With DFT (PBEsol), we obtain for fluorite-type PtSn2 ([111] axis strained uniaxially by +1.5%) a density of states within about 0.2 eV of the Fermi level of 0.349 states/eV per atom, a mean Fermi velocity of 8.733 10⁵ m/s, a Drude plasma energy (mean over directions) of 5.890 eV, a Drude plasma energy (in the basal plane) of 5.866 eV, a Drude plasma energy (along c) of 5.936 eV and a resistivity times mean free path, ρλ (mean over directions) of 13.72 10⁻¹⁶ Ω m².
With DFT (PBEsol), we obtain for trigonal CaMg2Sb2 (space group P-3m1) (P = 2 GPa) a lowest optical phonon at the zone centre (negative if imaginary) of 81.98 cm⁻¹, a mean lattice thermal conductivity at 300 K of 6.450 W/(m K), a lattice thermal conductivity across the c axis at 300 K of 6.301 W/(m K), a lattice thermal conductivity along the c axis at 300 K of 6.748 W/(m K) and a mean lattice thermal conductivity at 300 K with a single isotope of each element of 6.536 W/(m K). Experiment gives CaMg2Sb2 (P-3m1) at ambient pressure a thermal conductivity of 4.55 W/(m K) (polycrystal, 295 K, laser flash).
With DFT (PBE), we obtain for zinc-blende BP (space group F-43m) a theoretical smallest direct gap of 3.395 eV. Experimentally, BP (F-43m) has a smallest direct gap of 4.25 eV (film, photo- and electroreflectance).
Calculations on θ-TaN (space group P-6m2) (+0.75% uniaxial strain along [1-100]) with DFT (PBEsol) yield a theoretical band gap of 0.00 eV. In the lab, unstrained TaN (ε, hexagonal B35) shows a band gap of 0 eV (a metal, no gap).
Calculations on hexagonal LaAuGe (space group P6_3mc) (P = 1 GPa) with DFT (r2SCAN) yield a theoretical band gap of 0.00 eV.
Calculations on γ-TiAl (space group P4/mmm) with EAM (force field) (remark: without LO-TO splitting) yield a highest zone-center phonon of 288 cm⁻¹.
Calculations on hexagonal SiC (space group P-6m2) with DFT (PBEsol) yield a density of 3.049 g/cm³, a mean distance to the nearest neighbour of 1.758 Å, a lattice constant a of 3.068 Å, a lattice constant c of 5.358 Å and a mean distance from the C site to its 4 nearest neighbours of 1.827 Å. In the lab, SiC (4H, P63mc) shows a density of 3.2 g/cm³.
Calculations on 3C-Ag with AM05 yield a volume of 16.6 Å³ per atom. In the lab, it shows a volume of 17.05 Å³/atom (293 K, diffraction).